First-principles data

Crystal  Symmetry  System  lab value  Method  Remark  Result
YPt4B  #191  -  -  PET-OMat-S (machine-learned potential)  -  elastic constant C44 44.70 GPa; Poisson's ratio (Hill average) 0.341; longitudinal speed of sound in a polycrystal 4.247 km/s; transverse speed of sound in a polycrystal 2.088 km/s; elastic Debye temperature 274.8 K
Ba2SbI  P4/mmm  -  -  DFT-PBE  -  volume 45 Å³ per atom
Mo6PtAl  Pm-3  -0.8% biaxial strain in the (110) plane  -  DFT-PBEsol  -  energy relative to the unstrained cell 3.029 meV/atom; mean in-plane stress, positive in tension -3.816 GPa
CdHgSTe  P3m1  -1.2% uniaxial strain along [0001]  -  AM05  -  volume 29 Å³ per atom
GeSiN2O  Cc  -  -  DFT-PBE  -  formation energy -1.1 eV per atom
HfTi3Si8  #21  biaxial ε_∥ = +2%, (001) plane  -  WC  -  density of states within about 0.4 eV of the Fermi level 0.356 states/eV per atom
SiGe  R-3m  +0.5% uniaxial strain along [0001]  -  Tersoff (force field)  -  energy relative to the unstrained cell 0.272 meV/atom; uniaxial stress, positive in tension 0.817 GPa
CsAlO2  Fd-3m  -1% biaxial strain in the (001) plane  -  HSE06@PBE  -  calculated smallest direct gap 6.265 eV
D03 Fe3Ga  -  constrained to the Fe3Al lattice  unstrained Fe3Ga (Fm-3m): ordered moment 1.5 μB (for Fe, 298 K, site A)  MS2  -  density of states within about 0.2 eV of the Fermi level 1.025 states/eV per atom; mean Fermi velocity 2.678 10⁵ m/s; spin polarisation near the Fermi level -57.67 %; largest spin moment on one atom 2.399 μB
rock-salt ScP  -  -  volume 18.74 Å³/atom (diffraction)  DFT (LDA)  -  volume 18 Å³ per atom
TlSrWNbO6  #216  constrained to the KSrWNbO6 lattice  -  DFT-PBE  -  density of states within about 0.2 eV of the Fermi level 0.249 states/eV per atom
Ga6InSb7  #160  -  -  PET-MAD-S 1.6 (machine-learned potential)  -  volume 30 Å³ per atom
SrAl4O7  #15  uniaxial [100] strain of -1.2%  -  DFT-PBEsol  -  energy relative to the unstrained cell 0.872 meV/atom; uniaxial stress, positive in tension -1.599 GPa
Si4Ge3C  #215  -  -  DFT-PBE  doubtful  density of states within about 0.2 eV of the Fermi level 0.048 states/eV per atom
GaAlAs2  #115  -  -  GLLB-SC  -  calculated smallest direct gap 1.975 eV
AgAl  #187  biaxial ε_∥ = +1%, (0001) plane  -  TPSS  -  density of states within about 0.2 eV of the Fermi level 0.247 states/eV per atom; mean Fermi velocity 10.00 10⁵ m/s; energy relative to the unstrained cell 1.910 meV/atom; mean in-plane stress, positive in tension 1.658 GPa
CoCu2Al3  Fmm2  at 2.5 GPa  -  DFT-PBEsol  -  lattice constant a 4.644 Å; lattice constant b 8.863 Å; lattice constant c 7.594 Å; density 5.674 g/cm³; mean distance to the nearest neighbour 2.418 Å; shortest distance from Co to its first shell of neighbours 2.516 Å
Nb2AsP  #7  uniaxial [001] strain of +1.5%  -  DFT-PBEsol  -  longest distance from P to its first shell of neighbours 2.582 Å; mean transverse strain -0.376 %
LuH2  #225  constrained to the LaH2 lattice  unstrained LuH2 (cubic fluorite, Fm-3m): band gap 0 eV (metallic, no gap)  DFT-PBE  -  calculated band gap 0.0 eV
CsI  #225  biaxial ε_∥ = -1.5%, (001) plane  -  DFT-PBE  -  hole mass (harmonic mean over directions) 1.125 m_e
InGa2AlO6  R3  +0.5% uniaxial strain along [0001]  -  SevenNet-0 (machine-learned potential)  -  volume 10 Å³ per atom
γ-In2Se3  -  -  a = 7.11, c = 19.34 Å (γ); In2Se3 (orthorhombic): density 5.67 g/cm³  DFT-PBEsol  -  lattice constant a 7.149 Å; lattice constant c 19.43 Å; density 5.406 g/cm³; mean distance to the nearest neighbour 2.587 Å
TiMoSi2  Pmmm  -  -  DFT-PBE  -  volume 14 Å³ per atom
NiAg2Cu4  #107  -  -  optB88-vdW  -  density of states within about 0.2 eV of the Fermi level 0.343 states/eV per atom
Si4C3Ge  #38  uniaxial [001] strain of +1%  -  DFT-PBEsol  -  calculated band gap 0.0 eV
Ca3SiS  Pm-3m  -  -  WC  doubtful: it includes the strain energy of another functional's geometry  formation energy -0.9 eV per atom
Mn4NiP  #49  -  -  DFT-PBE  -  volume 11 Å³ per atom
LiAg3H4F8  R-3m  at 3 GPa  -  PBE0@PBE  -  calculated smallest direct gap 4.645 eV
In4P3As  #8  biaxial ε_∥ = -1%, (010) plane  -  PET-OMAD-S (machine-learned potential)  -  volume 26 Å³ per atom
NbW2CN2  #156  -  -  SevenNet-0 (machine-learned potential)  -  shear modulus (Hill average) 94.58 GPa; Young's modulus (Hill average) 257.3 GPa; elastic constant C11 469.5 GPa; elastic constant C12 286.1 GPa; elastic constant C13 133.7 GPa; elastic constant C33 719.7 GPa
GaB5N3P3  #187  at a pressure of 0.5 GPa  -  rev-vdW-DF2  -  mean electron effective mass 0.34 electron masses
InGaAs2  P3m1  -  Ga0.5In0.5As (alloy): band gap 0.8 eV (polycrystal, 100 K, direct, n = 5e16 to 2.5e18 cm-3, photoconductivity)  DFT-r2SCAN  doubtful: so small a gap may close between the k-points  calculated band gap 0.1 eV